Simulation summary

With DFT-r2SCAN, we obtain for A15 GeV3 (uniaxially strained by +2.4% along [110]) a volume of 13 Å³/atom. When unstrained GeV3 (Pm-3n) is measured, the volume is 13.69 Å³/atom (diffraction). Calculations on B2Co2Mg (I4/mmm, No. 139) with DFT-r2SCAN yield a volume of 10 Å³/atom. With DFT (LDA), we obtain for SSc4SeTe4 (Pm, No. 6) a volume of 26 Å³/atom. With DFT-r2SCAN, we obtain for GeHfO4 (Pmmm, No. 47) a volume of 11 Å³/atom. Experimentally, GeHfO4 (I41/a) has a volume of 10.34 Å³/atom (diffraction). With SevenNet-0+D3(BJ) (machine-learned potential), we obtain for LaO4Ta (Cmc2_1, No. 36) a volume of 14 Å³/atom. As measured, it has a volume of 13.70 Å³/atom (diffraction). Calculations on AlInN4Sc2 (P2/m, No. 10) (uniaxially strained by +2.4% along [100]) with DFT-r2SCAN yield a volume of 11 Å³/atom. Calculations on AlGaIn2Se3Te (Cm, No. 8) with DFT (LDA) yield a volume of 26 Å³/atom. With PET-OMAD-S (machine-learned potential), we obtain for sinoite (N2OSi2) ((010) in-plane biaxial strain of -3%) a volume of 11 Å³/atom. Experiment gives unstrained N2OSi2 (Cmc21) a volume of 11.76 Å³/atom (diffraction). Calculations on Hg4SSe3 (Pmmm) with DFT-PBEsol yield a volume of 22 Å³/atom. Calculations on monoclinic N3Na with DFT-r2SCAN yield a volume of 14 Å³/atom. With DFT-PBEsol, we obtain for Li2O (Fm-3m) a volume of 8 Å³/atom. Experiment gives it a volume of 8.22 Å³/atom (diffraction). Calculations on Pd2RhSn (P4/mmm, No. 123) with DFT-r2SCAN yield a volume of 16 Å³/atom. Calculations on Ca2S3Y (P-3m1, No. 164) (uniaxially strained by +1.5% along [0001]) with DFT (LDA) yield a volume of 21 Å³/atom. With DFT-PBEsol, we obtain for Al2Ru4TiW (P4/mmm, No. 123) a volume of 14 Å³/atom. With DFT-HSE06, we obtain for DyCoSi (P4/nmm) a volume of 17 Å³/atom. Experimentally, DyCoSi (Pnma) has a volume of 16.86 Å³/atom (diffraction). With HISS, we obtain for O6Si2Ti (P-31m, No. 162) a volume of 8 Å³/atom. Calculations on Nb3PtTa (Cm, No. 8) with PET-OMat-S (machine-learned potential) yield a volume of 18 Å³/atom. Calculations on ZnCuSi (F-43m) with SCAN+rVV10 yield a volume of 15 Å³/atom. With DFT-PBEsol, we obtain for Al2As3Ga3Sb2 (Cm, No. 8) a volume of 25 Å³/atom. With DFT-r2SCAN, we obtain for CuV (P4/mmm, No. 123) a volume of 12 Å³/atom. With DFT (LDA), we obtain for S2Se2SnTi (P3m1, No. 156) (at 6 gigapascals) a volume of 19 Å³/atom. Calculations on AsLa2O2SbZn2 (P4mm, No. 99) ((001) in-plane biaxial strain of +2.4%) with AM05 yield a volume of 20 Å³/atom. With rVV10, we obtain for W2Mo2S7Se (P3m1) (-1.5% biaxial strain in the (0001) plane) a volume of 18 Å³/atom. With DFT-HSE06, we obtain for RbZnCdBO3Cl2 (R3) a volume of 24 Å³/atom.